First-principles data

Al₃B₃N₅P (#187) by DFT-LDA => computed E_gap 0.15 eV
As₂Te₃, two-dimensional (2D) nanosheet, +2.4% in-plane biaxial strain by HSE06@PBE => computed E_gap 0.78 eV
NiSi (F-43m) by BLYP => computed E_gap 0.00 eV; vs lab value: NiSi (Pnma): band gap = 0 eV (metallic, no gap)
ordered W₀.₅Mo₀.₅N (#164), pressurized to 4 GPa by r2SCAN meta-GGA => computed E_gap 0.00 eV
W₃MoSe₄Te₄ (#8), +0.8% isotropic strain within the (100) plane by HSE06@PBE => computed E_gap 1.00 eV
Mn₂IrPd (#12), +2% isotropic strain within the (001) plane by DFT (PBE) => computed E_gap 0.00 eV
Ag₅PS₄Cl₂ (#38) by DFT (PBE) => computed E_gap 1.33 eV; vs lab value: optical gap = 2.71 eV (at room temperature, by diffuse reflectance)
SnSi₃C₂Ge₂ (#25), +1.6% isotropic strain within the (001) plane by rSCAN => computed E_gap 0.00 eV